First-principles data

Crystal & Symmetry & Functional & Calculated electronic band gap [eV] & measured \\
\hline
TlBiO3 & Pca21 & HSE06 & 1.8 & - \\
Ag2Ru2O7 & Fd-3m & r2SCANh & 0.3 & - \\
rhombohedral SrCaTe2 & R-3m & HSE06 & 2.3 & - \\
Ca2CdS3 & P-3m1 & G0W0 with spin-orbit coupling & 4.2 & - \\
TcB3O8 & P212121 & r2SCANh & 3.8 & - \\
tetragonal Ba2YTaO6 & I4/m & r2SCAN & 4.1 & Ba2YTaO6 (Fm-3m): band gap 4.6 eV (powder, diffuse reflectance) \\
rhombohedral SrMgTe2 & R-3m & r2SCAN & 2.2 & - \\
zinc blende MgSe & - & HSE06 & 3.6 & band gap 4.05 eV (zinc blende, 300 K) \\
monoclinic GaMoO4 & C2/m & r2SCAN & 1.3 & - \\
monoclinic Ga4Ge3O12 & C2/m & HSE06 & 4.0 & - \\
orthorhombic Cs12Ag6BiTa5Te24 & F222 & r2SCAN+rVV10 & 0.3 & - \\
tetragonal Cu3VO4 & I-42m & HSE06 & 1.8 & optical gap 1.17 eV (roughly, at an unstated temperature, by diffuse reflectance, on a powder) \\
orthorhombic ThFe2SiC & Cmcm & r2SCAN & 0.0 & - \\
SrInBS4 & I222 & HSEsol & 3.5 & - \\
LiMgInTeO6 & Pna21 & HSE06 & 3.7 & - \\
CuAu-ordered CuAlS2 & - & r2SCAN & 2.0 & CuAlS2 (chalcopyrite, I-42d): band gap 3.5 eV \\